DFT results

GGA-PBEsol run on tetragonal HNSr (I4mm) finished: total (electronic + ionic) dielectric constant = 14.5
r²SCAN run on orthorhombic BaS3 (Aea2) finished: total (electronic + ionic) dielectric constant = 9.3
r²SCAN run on monoclinic O3Pb2 (P21/c), +2% uniaxial deformation along [100] finished: total (electronic + ionic) dielectric constant = 27.3 [measured: unstrained O3Pb2 (P21/c): static permittivity = 15 (powder, 300 K, dielectric measurement)]
r²SCAN run on trigonal SZn (P3m1), +5.4% [0001]/[1-100] shear strain finished: total (electronic + ionic) dielectric constant = 8.5 [measured: unstrained SZn (F-43m): static permittivity = 8.9 (300 K, oscillator fit to infrared reflectivity)]
r²SCAN+D4 run on rhombohedral P3Sb (R3) (remark: doubtful) finished: total (electronic + ionic) dielectric constant = 20.7
GGA-PBEsol run on FrTl2NbS4 (I-42m), -1.6% uniaxial strain along [110] finished: total (electronic + ionic) dielectric constant = 15.2
r²SCAN+D3(BJ) run on trigonal Cd2MgS3 (P-3m1) finished: total (electronic + ionic) dielectric constant = 21.2
r²SCAN run on monoclinic Ge2H6NaRb (Pm), with the lattice vectors of KNaGe2H6 finished: total (electronic + ionic) dielectric constant = 8.0